Formula; Space group; Case; observed; Theory; Remark; Result
Al3In3AsSb5; Pmm2; +1% biaxial strain in the (001) plane; -; DFT-PBEsol; -; computed band gap 0.4 eV
wurtzite InAs; P63mc; +1% uniaxial strain along [1-100]; unstrained InAs (F-43m): volume = 27.79 Å³/atom (diffraction); DFT-PBE; -; volume 30 Å³/atom
alpha-quartz SiO2; P3221; -; -; PBE+D3; -; energy relative to the C2/c structure -24.80 meV/atom
In4GaAs2Sb3; I-4m2; -; -; DFT-PBEsol; -; volume 31 Å³/atom
InSc2YN4; I4/mmm; -; -; MACE-MPA-0 (machine-learned potential); -; bulk modulus 185 GPa
CdHgAsI; R3m; +1.5% biaxial strain in the (11-20) plane; -; DFT-PBE; -; "energy relative to the unstrained cell 1.183 meV/atom; mean in-plane stress, positive in tension 0.417 GPa"
HfTi2MnO6; R3; -; -; DFT-PBEsol; doubtful; "density of states within about 0.2 eV of the Fermi level 0.273 states/eV per atom; spin polarisation near the Fermi level -94.79 %; largest spin moment on one atom 4.089 μB"
Al2InSb3; P3m1; -; -; DFT-PBE; -; volume 32 Å³/atom